First-principles data

Within PBEsol, ScTiBiAlO6 (space group R3) is found to have an average DOS within approximately ±0.2 eV of the Fermi level of 0.282 states/eV per atom, a near-E<sub>F</sub> spin polarization of 19.41 % and a maximum atom-resolved spin moment of 0.193 μ_B.

NiAs-type platinum monobismuthide (space group P6<sub>3</sub>/mmc) was studied in RPBE, where its atomic volume equals 24.1 Å^3/atom. Measurements on it find a volume of 22.13 Å³/atom (diffraction).

PbSn (space group Pm-3m) was studied in PBEsol, where its ΔH<sub>f</sub> equals 0.03 eV atom⁻¹.

BaSrHf2O6 (space group Fm-3m, cubic) was studied in PBE0@PBE, where its calculated minimum direct band gap equals 6.163 eV.

Nb<sub>4</sub>CN<sub>3</sub> (space group P-3m1) (uniaxial strain ∥ [0001]: +1%) was studied in PBEsol, where its atomic volume equals 10.8 Å^3/atom.

CeTi (space group R-3m) was studied in PBEsol, where its average DOS within approximately ±0.2 eV of the Fermi level equals 2.535 states/eV per atom and its average Fermi velocity equals 2.412 10⁵ m/s.

Zn<sub>6</sub>SSe<sub>5</sub> (space group P3m1) was studied in PBEsol, where its atomic volume equals 21.8 Å^3/atom.

Within PBE, SnSiGe<sub>2</sub> (space group I-42d) (uniaxial strain ∥ [001]: +2%) is found to have a cell parameter a of 5.877 angstrom, a lattice parameter c of 11.95 angstrom, a crystal density of 4.699 g/cm³, an average nearest-neighbor distance of 2.508 angstrom, a shortest Ge–X distance (X in the first shell) of 2.452 angstrom and a maximum distance from Ge to its first-shell neighbors of 2.676 angstrom.

Within MEAM (force field), MnCo<sub>7</sub> (space group P4/mmm) ((001) in-plane biaxial strain of +1%) is found to have an atomic volume of 11.2 Å^3/atom.

rutile chromium dioxide (space group P4<sub>2</sub>/mnm) ((110) in-plane biaxial strain of -1.6%) was studied in PBEsol, where its atomic volume equals 9.1 Å^3/atom. Experimentally, unstrained CrO2 (P42/mnm) has a volume of 9.50 Å³/atom (diffraction).

NaMn2InTe4 (space group I-42m) (+3% uniaxial strain along [110]) was studied in PBE, where its electron effective mass m* equals 0.94 m_e.

Li<sub>2</sub>SrNb<sub>2</sub>O<sub>7</sub> (space group I4/mmm) was studied in PBEsol, where its atomic volume equals 11.7 Å^3/atom. Experiment gives it a volume of 11.76 Å³/atom (diffraction).

Within PET-OMat-S (machine-learned potential), wurtzite GaP (space group P63mc) (+1% biaxial strain in the (0001) plane) is found to have an atomic volume of 21.3 Å^3/atom. As measured, unstrained GaP (F-43m) has a volume of 20.24 Å³/atom (diffraction).

NiAs-type molybdenum mononitride was studied in PBE, where its bulk modulus B<sub>0</sub> equals 339 GPa. In experiments on MoN (hexagonal delta, P63mc), the bulk modulus is 335 GPa (powder, synchrotron XRD in diamond-anvil cell).

Within HSE06@PBE, Na<sub>2</sub>TaNbO<sub>6</sub> (space group P4/mmm) is found to have a calculated E<sub>gap</sub> of 3.59 eV.

HfTi<sub>7</sub>N<sub>8</sub> (space group P2/m) ((100) in-plane biaxial strain of -1.5%) was studied in PET-OMAD-S (machine-learned potential), where its strain-induced change in total energy equals 7.520 meV atom⁻¹ and its avg. in-plane stress (+ = tension) equals -8.506 GPa.

An isolated sheet of InGaSSe was studied in r2SCAN, where its electron effective mass m* equals 0.22 m_e.

Cu3Au-type NbIr<sub>3</sub> (P = 7.5 GPa) was studied in LDA, where its single-crystal elastic constant C44 equals 292.8 GPa, its VRH Poisson's ratio equals 0.250, its longitudinal sound speed in the polycrystalline material equals 6.066 km/s, its speed of sound (shear waves, polycrystal) equals 3.502 km/s and its Debye temperature (elastic) equals 477.0 K.

HfVSSe3 (space group P3m1) (+1% uniaxial strain along [1-100], other dimensions held) was studied in PBE+D3(BJ), where its net magnetization equals 0.18 μB/atom.

Within HSE06, Mo<sub>2</sub>S<sub>2</sub>SeTe (space group P3m1) ((0001) in-plane biaxial strain of -1%) is found to have a calculated E<sub>gap</sub> of 0.88 eV.

Ta5NbN3 (space group Cm) was studied in PET-MAD-S 1.6 (machine-learned potential), where its atomic volume equals 13.4 Å^3/atom.

Within r2SCAN, MnFePd<sub>3</sub>Ni<sub>3</sub> (space group Pmmm) (uniaxial strain ∥ [010]: +0.8%) is found to have a cell parameter a of 3.673 angstrom, a b-axis lattice constant of 3.767 angstrom, a lattice parameter c of 7.470 angstrom, a crystal density of 9.737 g/cm³, an average nearest-neighbor distance of 2.556 angstrom and a shortest Mn–X distance (X in the first shell) of 2.631 angstrom.

Within rev-vdW-DF2, AlB3N2As2 (space group Pmm2) is found to have an atomic volume of 13.6 Å^3/atom.

tetragonal dimanganese antimonide was studied in WC (remark: not the ground state), where its average DOS within approximately ±0.2 eV of the Fermi level equals 0.909 states/eV per atom, its near-E<sub>F</sub> spin polarization equals -18.08 % and its maximum atom-resolved spin moment equals 3.682 μ_B. When Mn2Sb (P4/nmm) is measured, the ordered moment is 3.87 μB (single crystal, for Mn, single-crystal neutron diffraction extrapolated to 0 K).

Within PBE, K<sub>3</sub>As<sub>5</sub>O<sub>9</sub> (space group P31m) is found to have an atomic volume of 21.7 Å^3/atom.

RbYCr2O6 (space group P4/mmm) (-3.6% uniaxial strain along [100], other dimensions held) was studied in PBE, where its electronic density of states at the Fermi level N(E<sub>F</sub>) equals 0.420 states/eV per atom, its near-E<sub>F</sub> spin polarization equals 100 %, its maximum atom-resolved spin moment equals 1.579 μ_B, its strain-induced change in total energy equals 13.37 meV atom⁻¹ and its uniaxial normal stress (compression negative) equals -10.97 GPa.

RuFe3C4 (space group R3) (-1.5% biaxial strain in the (11-20) plane) was studied in PET-OMAD-S (machine-learned potential), where its strain-induced change in total energy equals 6.173 meV atom⁻¹ and its avg. in-plane stress (+ = tension) equals -7.636 GPa.

InN (space group F-43m) was studied in PBE, where its atomic volume equals 16.1 Å^3/atom. As measured, InN (P63mc) has a volume of 15.39 Å³/atom (diffraction).

GaInBN<sub>3</sub> (space group Amm2) was studied in PET-MAD-S 1.6 (machine-learned potential) (remark: doubtful: it includes the strain energy of another functional's geometry), where its ΔH<sub>f</sub> equals -0.10 eV atom⁻¹.

Within PBEsol, O'3-NaNiO2 (space group C2/m) is found to have an atomic volume of 9.8 Å^3/atom. In the lab, it shows a volume of 9.98 Å³/atom (diffraction).

An isolated sheet of PbSnO<sub>2</sub> (strained +4% along both in-plane axes) was studied in PBE0@PBE, where its calculated minimum direct band gap equals 3.790 eV.

CoSi<sub>2</sub> (cobalt disilicide) (space group Cmce) was studied in PBEsol, where its cell parameter a equals 10.33 angstrom, its b-axis lattice constant equals 5.340 angstrom, its lattice parameter c equals 5.343 angstrom, its crystal density equals 5.189 g/cm³, its average nearest-neighbor distance equals 2.331 angstrom and its minimum nearest-neighbour distance for Co equals 2.320 angstrom. Experiment gives CoSi2 (Fm-3m) a density of 4.9 g/cm³ (300 K).